Calculated properties

Compound	Space group	System	Functional	Remark	Result	measured
As2 Ca2 Eu2 O1	Cmm2, No. 35	(2,2) superlattice	GGA-PBEsol	-	magnetization M 2.00 μB per atom	-
Ag1 Au1 Ta6	P4/mmm, No. 123	(1,1) superlattice	HSE	doubtful: it includes the strain energy of another functional's geometry	formation energy per atom 0.10 eV/atom	-
LiNbO3-type ZnGeO₃	-	-	GGA-PBEsol	-	median optical excitation energy 8.953 eV	-
As1 B2 P1	P4̄m2, No. 115	(4,4) superlattice	HSE	-	threshold energy for strong absorption (10 per micrometer) 4.275 eV; reflectivity at 589 nm 24.30 %; n at 589 nm 2.944; imaginary refractive index (589 nm) 0.001; n at 193 nm 4.768; imaginary refractive index (193 nm) 1.837	-
Mn1 Rh2 Y2	Immm, No. 71	-	BEEF-vdW	doubtful: it includes the strain energy of another functional's geometry	formation energy per atom -0.63 eV/atom	-
HfTiW4N2	P21/m	2 + 2 superlattice	GGA-PBEsol	-	volume 13.2 A^3/atom	-
SrCaTi2O6	P4/mmm	1 + 1 superlattice	PET-OMat-S (machine-learned potential)	-	volume 12.0 A^3/atom	-
Ga1 In3 S2 Te2	Pm, No. 6	-	GGA-PBEsol	-	volume 26.6 A^3/atom	-
Ag1 Mo1 Nb1 Ru4 Ti1	P4mm, No. 99	(2,2) superlattice	r²SCAN	-	formation energy per atom -0.15 eV/atom	-
PdAgAuSe	C2/m	2 + 2 superlattice	SCAN+rVV10	doubtful: it includes the strain energy of another functional's geometry	formation energy per atom -0.05 eV/atom	-
4H-SnSe2	P63mc	-	MVS	-	average electron effective mass 0.36 mₑ	SnSe2 (P-3m1): electron mass 0.4 m_e (single crystal, effective mass, n-type, uncertainty 0.2)
Ag1 Au1 C4 Rb2	Pmmm, No. 47	(1,1) superlattice	PET-OMAD-S (machine-learned potential)	-	formation energy per atom 0.37 eV/atom	-
Co2 Fe1 Ga1	Fm3̄m, No. 225	-	r²SCAN	-	N(E) within ~0.4 eV of E_F 0.465 states/eV per atom; spin polarization near the Fermi level -20.09 %; maximum site-projected spin moment 2.962 μ_B; orbital moment m_orb of the most strongly magnetic element 0.038 μ_B	-
Ag2Zn2InGa	Pm	-	HSE	-	N(E) within ~0.4 eV of E_F 0.246 states/eV per atom	-
Ag1 Ba1 Sb1	P6₃/mmc, No. 194	-	SOGGA	-	volume 29.9 A^3/atom	volume 30.99 Å³/atom (diffraction)
Cs1 Ga2 K1 Pb2	P4mm, No. 99	-	HSE	-	theoretical E_g 0.00 eV	-